NiCu₃ in No. 221; r2SCAN; cell volume per atom: 11.1 Å³/atom
PtTeO₄ in No. 82; PBEsol; cell volume per atom: 15.1 Å³/atom
Sr₃BiO in No. 221; vdW-DF3-opt2; cell volume per atom: 27.1 Å³/atom
ordered ZnS₀.₈Te₀.₂ in No. 160; PBEsol+D3(BJ); cell volume per atom: 20.7 Å³/atom
MgGa₂SnN₄ in No. 121; r2SCAN; cell volume per atom: 12.6 Å³/atom
MnSe in No. 119; r2SCAN; cell volume per atom: 24.9 Å³/atom; vs measured: MnSe (P63mc): volume 24.70 Å³/atom (diffraction)
ZrSe₂ in No. 166, -0.75% biaxial strain parallel to (0001); optB88-vdW; cell volume per atom: 26.2 Å³/atom
Hg₅Zn₂Se₇ in No. 119; r2SCAN; cell volume per atom: 27.4 Å³/atom
CuInSSe in No. 24; WC; cell volume per atom: 22.4 Å³/atom
MgCuPdAu in No. 47; PET-OMAD-S (machine-learned potential); cell volume per atom: 14.7 Å³/atom
HfPd₂Ag in No. 123; PET-OMat-S (machine-learned potential); cell volume per atom: 17.1 Å³/atom
CNH₆F in No. 160; PBEsol+D3; cell volume per atom: 7.9 Å³/atom
ordered In₀.₂₅Ga₀.₅Al₀.₂₅Sb in No. 111, +1% biaxial strain parallel to (001); SevenNet-l3i5 (machine-learned potential); cell volume per atom: 31.8 Å³/atom
As4S3O in P1; rVV10; cell volume per atom: 22.7 Å³/atom
Hf2AlN in R-3m; MS-B86bl; cell volume per atom: 15.7 Å³/atom
Mo₃S₅Se in No. 156; optPBE-vdW; cell volume per atom: 19.2 Å³/atom
Ge2IBr3 in P-3m1; rVV10; cell volume per atom: 31.7 Å³/atom
NbZrN in P4/nmm; r²SCAN+SOC; cell volume per atom: 14.9 Å³/atom
Ti₅Mo in No. 2; r2SCAN; cell volume per atom: 16.8 Å³/atom
Rb₂AuH₅ in No. 107; PET-OMAD-S (machine-learned potential); cell volume per atom: 19.3 Å³/atom
LaTiN₂ in No. 123; LDA; cell volume per atom: 13.8 Å³/atom
CoNiSn2 in P-3m1; PET-OMat-S (machine-learned potential); cell volume per atom: 17.3 Å³/atom
YMn₂Si₂ in No. 69; r2SCAN; cell volume per atom: 15.8 Å³/atom
NiAl₂ in No. 189; LDA; cell volume per atom: 12.8 Å³/atom
Pb₆S₅ in No. 12, -1% biaxial strain parallel to (001); r2SCAN; cell volume per atom: 27.6 Å³/atom
Ta₂Au in No. 69; PBEsol; cell volume per atom: 17.2 Å³/atom
Zr₃Cd in No. 221; HSE06; cell volume per atom: 22.1 Å³/atom
SrAlF₆ in No. 225; HSE06; cell volume per atom: 18.7 Å³/atom
Ti₃NbAl₂N₂ in No. 156; r2SCAN; cell volume per atom: 13.3 Å³/atom
Cu₂HgSiSTe₂Se in No. 8; PBEsol; cell volume per atom: 23.8 Å³/atom
Ca₂PtO₄ in No. 55; optB86b-vdW; cell volume per atom: 12.6 Å³/atom
SrGeF6 in Fm-3m; HISS; cell volume per atom: 18.5 Å³/atom